Computed values

Calculations on cubic barium scandium oxide Ba₃ScO (space group #221) with HSE12s yield a calculated electronic band gap of 0.00 eV. With DSH, we obtain for monoclinic rubidium calcium zinc sulfide Rb₂CaZn₂S₄ (space group #12) a calculated electronic band gap of 4.40 eV. Calculations on a (010)-oriented surface of triclinic gold germanide Au₃Ge₂ (space group #2) (5.3 Å slab) with HSE06 hybrid DFT yield a calculated electronic band gap of 0.00 eV. With HSE06 hybrid DFT, we obtain for a (100)-oriented surface of tetragonal NbNaKOF₅ (space group #129) (11.9 Å slab) a calculated electronic band gap of 6.05 eV. With DFT (PBEsol), we obtain for the (110) surface of Pd2Ni2Zn3 (space group R-3m) (10.5 Å film) a calculated electronic band gap of 0.00 eV. Calculations on a (010)-oriented surface of orthorhombic manganese rhodium germanide Mn₂Rh₃Ge (space group #65) (6.4 Å slab) with HSE06 hybrid DFT yield a calculated electronic band gap of 0.00 eV. Calculations on a film, in (110) orientation, of Y₄AgAl₃ intermetallic (thickness ~10 Å, Ga replacing the outermost Al atoms) with HSE06 hybrid DFT yield a calculated electronic band gap of 0.00 eV. With r2SCAN+rVV10, we obtain for a (110)-oriented surface of tetragonal Ru₃Ir₂NiAl₂ intermetallic (space group #123) (7.7 Å slab) a calculated electronic band gap of 0.00 eV. Calculations on a (110)-oriented surface of tetragonal V₅WRu₄ intermetallic (space group #123) (6.3 Å slab) with BEEF-vdW yield a calculated electronic band gap of 0.00 eV. With HSE06 hybrid DFT, we obtain for orthorhombic Ta₂VRu₅ intermetallic (space group #55) a calculated electronic band gap of 0.00 eV. With HSE06 hybrid DFT, we obtain for tetragonal Fe₄IrAl₅ intermetallic (space group #123) a calculated electronic band gap of 0.00 eV. Calculations on orthorhombic Sr₂GeS₄ (space group #70) with DFT (PBEsol) yield a calculated electronic band gap of 2.07 eV. Calculations on monoclinic GaGeSe (space group #12) with HSE06+D3(BJ) yield a calculated electronic band gap of 1.01 eV. With DFT (PBEsol), we obtain for orthorhombic V₃GeO₈ (space group #71) a calculated electronic band gap of 0.00 eV. Calculations on a (101)-oriented surface of tetragonal La₄RhPd intermetallic (space group #124) (7.1 Å slab) with HSE06 hybrid DFT yield a calculated electronic band gap of 0.00 eV. With r2SCAN meta-GGA, we obtain for tetragonal Zr₄MnRh₃ intermetallic (space group #123) a calculated electronic band gap of 0.00 eV. With r2SCAN meta-GGA, we obtain for a (112̄0)-oriented surface of hexagonal ZrAuGa intermetallic (space group #186) (6.5 Å slab) a calculated electronic band gap of 0.00 eV. With HSE06 hybrid DFT, we obtain for the (10-10) surface of MoNi2 (space group P6/mmm) (10.5 Å film) a calculated electronic band gap of 0.00 eV. Calculations on a (101̄0)-oriented surface of hexagonal Au₇Cu₂ intermetallic (space group #189) (6.7 Å slab) with HSE06 hybrid DFT yield a calculated electronic band gap of 0.00 eV. Calculations on monoclinic PtHf₂S₂TeSe₃ (space group #8) with HSE06+D3(BJ) yield a calculated electronic band gap of 0.76 eV. Calculations on a (010) film of V3WRu2 (about 13 Å thick ({110} on the underlying cubic axes), with Mn for the outermost Ru) with HSEsol yield a calculated electronic band gap of 0.00 eV. Calculations on monoclinic Ta₄Ru intermetallic (space group #12) with DFT (PBEsol) yield a calculated electronic band gap of 0.00 eV. Calculations on a nanosheet of triclinic CuC₂NH₂Br (space group #2) (thickness of 2 layers) with HISS yield a calculated electronic band gap of 2.47 eV. With HSE06 hybrid DFT, we obtain for a film, in (112̄0) orientation, of titanium molybdenum carbide TiMoC (thickness ~8 Å, Al replacing the outermost Ti atoms) a calculated electronic band gap of 0.00 eV. With DD-RSH-CAM, we obtain for ZnAlPS (space group Cm) a calculated electronic band gap of 3.19 eV. With HSE06 hybrid DFT, we obtain for monoclinic silver aluminum telluride Ag₂AlTe₃ (space group #9) a calculated electronic band gap of 0.00 eV. With HSE06 hybrid DFT, we obtain for Hg2AlGa3Se4Te4 (space group C2) a calculated electronic band gap of 1.55 eV. With AM05, we obtain for the (11-20) surface of KScSeTe (space group R3m) (6.1 Å film) a calculated electronic band gap of 0.97 eV. Calculations on the (110) surface of WCr (space group Pm-3m) (4.2 Å film) with HSE06 hybrid DFT yield a calculated electronic band gap of 0.00 eV. Calculations on a (112̄0)-oriented surface of rhombohedral silver copper fluoride AgCuF₆ (space group #148) (7.9 Å slab) with HSE06 hybrid DFT yield a calculated electronic band gap of 1.32 eV. Measurements on Ca3WO6 (P21/c) find a band gap of 3.6 eV (powder, diffuse reflectance). With HSE06 hybrid DFT, we obtain for rhombohedral calcium tungsten oxide Ca₃WO₆ (space group #148) a calculated electronic band gap of 4.91 eV. Calculations on a (100)-oriented surface of monoclinic W₃Al₈ intermetallic (space group #12) (8.9 Å slab) with HSE06 hybrid DFT yield a calculated electronic band gap of 0.00 eV.